| crystal | symmetry | theory | remark | result | measured |
|---|---|---|---|---|---|
| Zr3SiC | No. 221 | PBEsol | - | Poisson's ratio (Voigt–Reuss–Hill average) 0.399; longitudinal wave velocity of the polycrystalline aggregate 5.706 km/s; S-wave velocity of the polycrystalline material 2.342 km/s; Debye temperature from elastic wave velocities 304.6 K | - |
| ScV2N (scandium vanadium nitride) | No. 65 | PBEsol | - | Poisson's ratio (Voigt–Reuss–Hill average) 0.342; longitudinal wave velocity of the polycrystalline aggregate 6.711 km/s; S-wave velocity of the polycrystalline material 3.289 km/s; Debye temperature from elastic wave velocities 470.2 K | - |
| CoPtMn | Imm2 | PBEsol | doubtful | Poisson's ratio (Voigt–Reuss–Hill average) 0.222; longitudinal wave velocity of the polycrystalline aggregate 5.072 km/s; S-wave velocity of the polycrystalline material 3.031 km/s; Debye temperature from elastic wave velocities 433.2 K | - |
| Sr2ZrPdO6 (strontium zirconium palladium oxide) | No. 225 | MACE-MPA-0+D3(BJ) (machine-learned potential) | - | Poisson's ratio (Voigt–Reuss–Hill average) 0.298; longitudinal wave velocity of the polycrystalline aggregate 6.349 km/s; S-wave velocity of the polycrystalline material 3.402 km/s; Debye temperature from elastic wave velocities 477.7 K | - |
| HfTaWMo intermetallic | No. 47 | PBEsol | - | Poisson's ratio (Voigt–Reuss–Hill average) 0.376; longitudinal wave velocity of the polycrystalline aggregate 4.329 km/s; S-wave velocity of the polycrystalline material 1.931 km/s; Debye temperature from elastic wave velocities 252.1 K | - |
| PdPbF6 (palladium lead fluoride) | No. 148 | PBEsol | doubtful: two programs disagree under PBEsol | Poisson's ratio (Voigt–Reuss–Hill average) 0.085 | - |
| HfMoGe2 (hafnium molybdenum germanide) | No. 44 | PBEsol | - | Poisson's ratio (Voigt–Reuss–Hill average) 0.392; longitudinal wave velocity of the polycrystalline aggregate 4.473 km/s; S-wave velocity of the polycrystalline material 1.889 km/s; Debye temperature from elastic wave velocities 243.6 K | - |
| HfV3O8 (hafnium vanadium oxide) | No. 71 | PBEsol | - | Poisson's ratio (Voigt–Reuss–Hill average) 0.301; longitudinal wave velocity of the polycrystalline aggregate 7.864 km/s; S-wave velocity of the polycrystalline material 4.199 km/s; Debye temperature from elastic wave velocities 641.5 K | - |
| Ti4N (titanium nitride) | No. 221 | PBEsol | - | Poisson's ratio (Voigt–Reuss–Hill average) 0.275; longitudinal wave velocity of the polycrystalline aggregate 7.707 km/s; S-wave velocity of the polycrystalline material 4.296 km/s; Debye temperature from elastic wave velocities 591.0 K | - |
| SrLaCo2N2 (strontium lanthanum cobalt nitride) | No. 115 | HSE06 | - | Poisson's ratio (Voigt–Reuss–Hill average) 0.312; longitudinal wave velocity of the polycrystalline aggregate 5.582 km/s; S-wave velocity of the polycrystalline material 2.917 km/s; Debye temperature from elastic wave velocities 384.5 K | - |
| RbTaF6 (rubidium hexafluorotantalate) | No. 225 | LDA | - | Poisson's ratio (Voigt–Reuss–Hill average) 0.379 | - |
| Ag3VTe4 (silver vanadium telluride) | No. 215 | PET-OMAD-S (machine-learned potential) | - | Poisson's ratio (Voigt–Reuss–Hill average) 0.362; longitudinal wave velocity of the polycrystalline aggregate 1.850 km/s; S-wave velocity of the polycrystalline material 0.861 km/s; Debye temperature from elastic wave velocities 90.94 K | - |
| Ti5Pt3 intermetallic | No. 229 | PBEsol | - | Poisson's ratio (Voigt–Reuss–Hill average) 0.378; longitudinal wave velocity of the polycrystalline aggregate 4.768 km/s; S-wave velocity of the polycrystalline material 2.110 km/s; Debye temperature from elastic wave velocities 285.6 K | - |
| LiTiRhSn intermetallic | No. 216 | PBEsol | - | Poisson's ratio (Voigt–Reuss–Hill average) 0.294; longitudinal wave velocity of the polycrystalline aggregate 5.510 km/s; S-wave velocity of the polycrystalline material 2.975 km/s; Debye temperature from elastic wave velocities 400.6 K | - |
| CoPtNi intermetallic | No. 44 | r2SCAN | - | Poisson's ratio (Voigt–Reuss–Hill average) 0.313; longitudinal wave velocity of the polycrystalline aggregate 5.069 km/s; S-wave velocity of the polycrystalline material 2.646 km/s; Debye temperature from elastic wave velocities 380.8 K | - |
| ScHfMo4 | F-43m | HSE06 | - | Poisson's ratio (Voigt–Reuss–Hill average) 0.342; longitudinal wave velocity of the polycrystalline aggregate 5.498 km/s; S-wave velocity of the polycrystalline material 2.697 km/s; Debye temperature from elastic wave velocities 345.2 K | - |
| antifluorite sodium oxide | - | LDA | - | Poisson's ratio (Voigt–Reuss–Hill average) 0.237; longitudinal wave velocity of the polycrystalline aggregate 6.409 km/s; S-wave velocity of the polycrystalline material 3.761 km/s; Debye temperature from elastic wave velocities 525.0 K | - |
| Ba2RhTaO6 (barium rhodium tantalum oxide) | No. 225 | PBEsol | - | Poisson's ratio (Voigt–Reuss–Hill average) 0.270; longitudinal wave velocity of the polycrystalline aggregate 6.156 km/s; S-wave velocity of the polycrystalline material 3.457 km/s; Debye temperature from elastic wave velocities 486.9 K | - |
| zinc-blende gallium arsenide | - | r2SCAN | - | Poisson's ratio (Voigt–Reuss–Hill average) 0.231; empirically predicted hardness HV 7.196 GPa; longitudinal wave velocity of the polycrystalline aggregate 5.078 km/s; S-wave velocity of the polycrystalline material 3.005 km/s; Debye temperature from elastic wave velocities 349.7 K | Poisson's ratio = 0.24, Knoop hardness = 7.5 GPa, longitudinal speed of sound = 5150 m/s, or 5.15 km/s, transverse speed of sound = 3.35 km/s (single crystal, 300 K, piezoelectrically active shear mode), Debye temperature = 344 K (0 K) |
| TaFe2In | Fm-3m | HSE06 | - | Poisson's ratio (Voigt–Reuss–Hill average) 0.229; longitudinal wave velocity of the polycrystalline aggregate 5.876 km/s; S-wave velocity of the polycrystalline material 3.485 km/s; Debye temperature from elastic wave velocities 477.7 K | - |
| TiNb2Co intermetallic | No. 44 | PBEsol | - | Poisson's ratio (Voigt–Reuss–Hill average) 0.408; longitudinal wave velocity of the polycrystalline aggregate 5.224 km/s; S-wave velocity of the polycrystalline material 2.056 km/s; Debye temperature from elastic wave velocities 280.1 K | - |
| Y2AgSn intermetallic | No. 38 | PBEsol | - | Poisson's ratio (Voigt–Reuss–Hill average) 0.291; longitudinal wave velocity of the polycrystalline aggregate 4.190 km/s; S-wave velocity of the polycrystalline material 2.276 km/s; Debye temperature from elastic wave velocities 256.7 K | - |
| ScIrRhGa | F-43m | HSE06 | - | Poisson's ratio (Voigt–Reuss–Hill average) 0.282; longitudinal wave velocity of the polycrystalline aggregate 5.388 km/s; S-wave velocity of the polycrystalline material 2.970 km/s; Debye temperature from elastic wave velocities 401.1 K | - |
| Sr2AuZn | Amm2 | PBEsol | - | Poisson's ratio (Voigt–Reuss–Hill average) 0.311; longitudinal wave velocity of the polycrystalline aggregate 2.937 km/s; S-wave velocity of the polycrystalline material 1.537 km/s; Debye temperature from elastic wave velocities 166.3 K | - |